Computed values

Bi2Sb2S3Te3, sheet | r²SCAN | unit cell dimension a: 4.155 angstrom | unit-cell parameter b: 7.112 angstrom | out-of-plane distance between the outermost atoms: 7.737 angstrom
GaInYLa, (110) slab, thickness ~8 Å, Tl replacing the outermost In atoms | PBEsol | density of states N(E) averaged over approximately E_F ± 0.2 eV: 1.244 states/eV per atom
(100) Zn2Au2La surface (I4/mmm, tetragonal), 4.1 Å thin film | PBEsol (remark: doubtful) | density of states N(E) averaged over approximately E_F ± 0.2 eV: 0.705 states/eV per atom
tetradymite-type Bi2Se2Te, bromine-for-tellurium substitution, sublattice concentration 1/7 | HSE06+D3(BJ) | theoretical electronic gap between occupied and empty levels: 0.000 eV
InP (P42/mnm), (001) surface, 18.7 Å film | PBEsol | IP: 5.15 eV [lab value: InP (phase not stated): ionisation energy 5.69 eV (photothreshold)]
HfCu2S3 (P2_1/m, monoclinic) | r²SCAN | unit cell dimension a: 6.152 angstrom | unit-cell parameter b: 3.681 angstrom | c: 10.12 angstrom | density ρ: 5.840 g/cm^3 | average nearest-neighbor distance: 2.303 angstrom | β (conventional cell): 94.22 deg
In5Ag3 (Pmm2, orthorhombic), neutral indium vacancy (site 4 of 5), 32-atom host supercell | PBEsol | density of states N(E) averaged over approximately E_F ± 0.4 eV: 0.384 states/eV per atom
Y2OS2 (P21/c), (001) surface, 6.7 Å film | HSE03 | theoretical minimum direct band gap: 3.269 eV
CuSbTe (Pnma, orthorhombic), manganese-for-copper substitution, sublattice concentration 1/8 | r²SCAN+rVV10 (remark: doubtful: the moment doesn't fit the electron count, so bands are partly filled on this k-mesh) | theoretical electronic gap between occupied and empty levels: 0.000 eV
fluorite-type barium difluoride, calcium-for-barium substitution, sublattice concentration 1/8 | HISS | theoretical widest DOS gap near the Fermi level E_F: 9.262 eV | theoretical electronic gap between occupied and empty levels: 9.262 eV [lab value: undoped BaF2 (Fm-3m): band gap 10.6 eV (probably a direct gap, at 298 K, by two-photon absorption)]
Ti2NbSi6 (C222), (001) surface, 19.7 Å film | LDA | workfunction: 4.04 eV
Zn2Pd8P (P4/mmm, tetragonal), neutral zinc vacancy, 44 atoms per supercell, pure elements as reference | GAM (remark: doubtful: it includes the strain energy of another functional's geometry) | E_f: 2.60 eV
MgAl3Sc2Cd2 (Immm) | r²SCAN-L | density of states N(E) averaged over approximately E_F ± 0.4 eV: 0.493 states/eV per atom
(100) AlSc2Y2N5 surface (C2/m, monoclinic), 14.1 Å thin film | HISS | theoretical energy gap: 0.42 eV
(010) Zn2AuCa surface (Cmcm, orthorhombic), 9.9 Å thin film | HSEsol | workfunction: 2.86 eV
Sc3GaO6 (R-3), Cd substituting for Sc, 1 in 12 | HSE06 | substitution energy: 9.04 eV